First-principles data

## MnFe8 [I4/mmm], (110) surface, 5.9 Å film
PBEsol results
average DOS within approximately ±0.2 eV of the Fermi level: 1.413 states/eV per atom
DOS spin polarization near E_F: 6.50 %
maximum local spin moment: 2.447 μB

## Ba₅Ag₂Sn [Fmmm], neutral vacancy on the Ag sublattice (site 1 of 2), 32-atom cell
WC results
average DOS within approximately ±0.4 eV of the Fermi level: 0.910 states/eV per atom

## Ti₂Ni₃Si₄ (110) surface [Cmce], 9.4 Å film
r²SCAN results
specific surface energy: 1.95 J m-2

## Co₄Ni₃ (0001) surface [P6₃/m], 7.9 Å film
HSE06 results
remark: doubtful: it includes the strain energy of another functional's geometry
specific surface energy: 1.55 J m-2

## SrGe₂ [R3̄m], neutral vacancy on the Ge sublattice (site 1 of 2), 24-atom cell
r²SCAN results
average outward displacement of the defect's nearest neighbors: 0.062 Å
largest atomic shift in the host crystal: 0.188 Å

## Al₃As₂Sb [Pmn2₁]
PBEsol results
hole effective mass m_h* harmonically averaged over directions: 0.304 m_e
G_H: 35.40 GPa
VRH Young's modulus: 89.82 GPa
Hill-averaged Poisson ratio: 0.269
H_V (empirical estimate): 5.345 GPa

## Ta3Nb5 [P4/mmm], neutral Ta vacancy (site 2 of 2), 32-atom cell, Nb-rich
PBEsol results
ΔE_f: 3.03 eV

## Ti₃B₃N (001) surface [Cmcm], 7.5 Å film
HISS results
remark: doubtful: it includes the strain energy of another functional's geometry
specific surface energy: 3.65 J m-2

## ordered Ga₀.₆Al₀.₄As (100) surface [I4̄m2], 4.0 Å film
LDA results
ionisation energy: 5.55 eV

## NaCrSe2 [P-3m1], Co substituting for Cr, 1 in 9
r²SCAN results
energy of substitution: 1.84 eV

## NiBiF₅ [C2/c], substitutional Si on the Bi site, 1 in 4
r²SCAN results
remark: not the ground state
energy of substitution: -0.14 eV

## In₅GaP₂Sb₄ [Cm]
HSE06 results
average DOS within approximately ±0.4 eV of the Fermi level: 0.037 states/eV per atom

## Li2O [Fm-3m]
evGW@r2SCAN results
calculated widest band gap in the vicinity of the Fermi level: 8.269 eV
calculated ε(lowest unoccupied) − ε(highest occupied): 8.269 eV
experiment: band gap 8.0 eV

## RuAsSe [P2₁/c], substitutional Cl on the Se site, 1 in 12
PBEsol0 results
calculated widest band gap in the vicinity of the Fermi level: 1.475 eV
calculated ε(lowest unoccupied) − ε(highest occupied): 1.475 eV
total spin moment per cell: 1 μB
maximum local spin moment: 0.390 μB

## MnFePt₂Ni₈ [C2/m]
HSE06 results
net magnetization: 1.28 μB per atom

## Sc₇Cl₁₂ [R3̄], substitutional In on the Sc site (6-fold site), 1 in 14
mBEEF results
average DOS within approximately ±0.4 eV of the Fermi level: 0.666 states/eV per atom

## Mg₂Cd₅Se₂Te₅ [Cm], neutral vacancy on the Se sublattice (next to 1 Cd and 3 Mg), 42-atom cell, from the pure elements
r²SCAN results
ΔE_f: 3.83 eV

## MnP-type PtSi (110) surface, 6.1 Å film
HSE06 results
workfunction: 4.96 eV
experiment: PtSi (Pnma): work function 5.4 eV (approximate mid-value of reported values)

## Ca₃Ni₃Ga₈ [P1̄], substitutional Si on the Ga site (7-fold site), 1 in 16
HSE06 results
energy of substitution: 0.17 eV

## GaS [R3̄m], substitutional Ru on the Ga site, 1 in 14
LDA results
total spin moment per cell: 1 μB
maximum local spin moment: 0.507 μB

## ordered CoGe₀.₂Si₀.₈ (110) surface [P4/m], 18.1 Å film
BEEF-vdW results
average DOS within approximately ±0.2 eV of the Fermi level: 0.488 states/eV per atom

## Sc3In2Al [P4/mmm], Ge substituting for In, 1 in 8
LAK results
remark: doubtful: it includes the strain energy of another functional's geometry
energy of substitution: 0.21 eV

## HfMoCN [P31m], Bi substituting for Mo (3-fold site), 1 in 9
HISS results
average DOS within approximately ±0.4 eV of the Fermi level: 0.207 states/eV per atom

## PbSn₄Se₅ [C2/m], neutral Pb-on-Se antisite defect (next to 2 Pb and 4 Sn), 30-atom cell, from the pure elements
r²SCAN results
ΔE_f: 2.25 eV